compound & space group & case & lab value & theory & remark & result \\
\hline
Mg$_3$LiRbO$_4$ & Cm & - & - & r²SCAN & doubtful & harmonic mean of the directional hole effective masses 1.974 m_e \\
NbOI$_2$ & C2 & - & - & rVV10 & - & V/N 28 Å³/atom \\
NiMn$_2$Cr & Fm$\bar{3}$m & - & - & r²SCAN & - & N(E) within ~0.2 eV of E$_F$ 0.452 states/eV per atom; Fermi velocity averaged over the Fermi surface 2.048 10⁵ m/s; spin polarization near E$_F$ 77.17 %; maximum site-projected spin moment 3.907 Bohr magnetons \\
CuRuNb & I4mm & - & - & r2SCAN-L & - & calculated band gap E$_g$ 0.0 eV \\
Al$_2$Cs$_2$P$_2$S & C2/m & +1% (001) biaxial strain & - & PBEsol+D3(BJ) & - & energy relative to the unstrained structure 1.328 meV atom⁻¹; mean in-plane normal stress in the tension-positive convention 0.832 GPa \\
Sr$_3$PBr$_3$ & Pm$\bar{3}$m & - & - & HSE06 & doubtful: it includes the strain energy of another functional's geometry & E$_{form}$ -2.0 eV atom⁻¹ \\
ordered Cd$_{0.5}$Hg$_{0.5}$Se & Cm & +1.5% (001) biaxial strain & - & PBEsol & without LO-TO splitting & highest Γ-point phonon frequency 178 cm⁻¹ \\
CuAuSrSi$_2$ & I$\bar{4}$m2 & under uniaxial strain of -0.8% in the [001] direction & - & PET-OMAD-S (machine-learned potential) & - & lowest optical-branch frequency at the BZ center (negative for an imaginary mode) 66.98 cm⁻¹ \\
Al$_3$P$_2$As & Pmm2 & - & - & LDA & doubtful: it includes the strain energy of another functional's geometry & E$_{form}$ -0.6 eV atom⁻¹ \\
SnCaCl$_4$ & C2/m & - & - & HSEsol & - & calculated band gap E$_g$ 3.7 eV \\
CdLaAsO & P4/nmm & - & - & PBEsol & - & calculated band gap E$_g$ 1.2 eV \\
V2CN & Amm2 & on the lattice of Ta2CN & - & r²SCAN & - & mean distance to the closest neighbouring atom 2.044 angstrom; V-site bond distance averaged over the first neighbor shell 2.166 angstrom \\
LaNiN2 & P4/mmm & - & - & r²SCAN & - & N(E) within ~0.4 eV of E$_F$ 0.855 states/eV per atom; ω$_{max}$(Γ) of the simulation cell 679.6 cm⁻¹ \\
Rh$_2$Ru$_4$WTa & C2/m & - & - & r²SCAN & - & N(E) within ~0.2 eV of E$_F$ 0.843 states/eV per atom \\
TiNi2 & Cmcm & +2% uniaxial strain along [010] & - & HISS & - & calculated band gap E$_g$ 0.0 eV \\
TiSc$_2$Se$_4$ & Cmmm & - & - & HSE06 & doubtful: it includes the strain energy of another functional's geometry & E$_{form}$ -1.7 eV atom⁻¹ \\
CoVGe & P6$_3$/mmc & -1.6% (0001) biaxial strain & - & r²SCAN & doubtful: the average over energy may be far from the value at the Fermi level itself, and can even change the other way & N(E) within ~0.2 eV of E$_F$ 0.968 states/eV per atom \\
Sn$_5$SSe$_3$Te & R3m & under uniaxial strain of +1.5% in the [0001] direction & - & LDA & - & V/N 26 Å³/atom \\
MoTiSi$_3$C$_5$ & P3m1 & -1% (0001) biaxial strain & - & vdW-DF3-opt2 & - & N(E) within ~0.2 eV of E$_F$ 0.332 states/eV per atom; energy relative to the unstrained structure 3.171 meV atom⁻¹; mean in-plane normal stress in the tension-positive convention -4.346 GPa \\
Hf$_2$C & P$\bar{3}$1m & same cell size and shape as Ta$_2$C & - & PET-OMat-S (machine-learned potential) & - & lowest optical-branch frequency at the BZ center (negative for an imaginary mode) 116.9 cm⁻¹ \\
SnPdTi$_6$ & Pm$\bar{3}$ & - & - & PBEsol & - & V/N 16 Å³/atom \\
InZnCsBr$_4$Cl$_2$ & C2 & - & - & mTASK & - & calculated band gap E$_g$ 4.6 eV \\
AlPdLi$_2$ & F$\bar{4}$3m & - & volume = 13.72 Å³/atom (diffraction) & PBEsol & - & V/N 14 Å³/atom \\
Be2Al2Si2P5N & P1 & -3.6% uniaxial strain along [100] & - & PBEsol & - & V/N 15 Å³/atom \\
Ga$_2$AgLiSe$_4$ & I$\bar{4}$ & - & - & HSE06 & - & electron effective mass m* 0.18 m_e \\
TiCaN$_2$ & R$\bar{3}$m & same cell size and shape as CaHfN$_2$ & - & WC & doubtful: the gap is so narrow that the bands may be crossed or inverted & calculated smallest valence-to-conduction band gap at the same k-point 0.998 eV \\
Cu$_5$Au$_3$ & Cmmm & at 3 GPa & - & r2SCAN+SOC & - & V/N 14 Å³/atom \\
BaRhCoP2 & I-4m2 & - & - & HSE06 & - & N(E) within ~0.2 eV of E$_F$ 0.389 states/eV per atom; Hill-averaged shear modulus G$_H$ 65.22 GPa; VRH-averaged elastic modulus E 160.9 GPa; C$_{11}$ 213.1 GPa; C$_{12}$ 73.01 GPa; C$_{13}$ 55.66 GPa \\
K$_{2}$TiTeO$_{6}$ & Fm-3m & - & - & PBEsol & without LO-TO splitting & highest Γ-point phonon frequency 809 cm⁻¹ \\
Mo$_2$TiSiC$_4$ & P3m1 & - & - & SevenNet-0 (machine-learned potential) & doubtful: it relaxed to a cell whose proportions differ from the given one's by over 8% & V/N 12 Å³/atom \\
hexagonal Ni$_2$Si & - & - & - & PBEsol & - & N(E) within ~0.2 eV of E$_F$ 0.567 states/eV per atom \\
Ta$_2$SrS$_4$O$_2$ & C2 & - & - & PBEsol & - & V/N 20 Å³/atom \\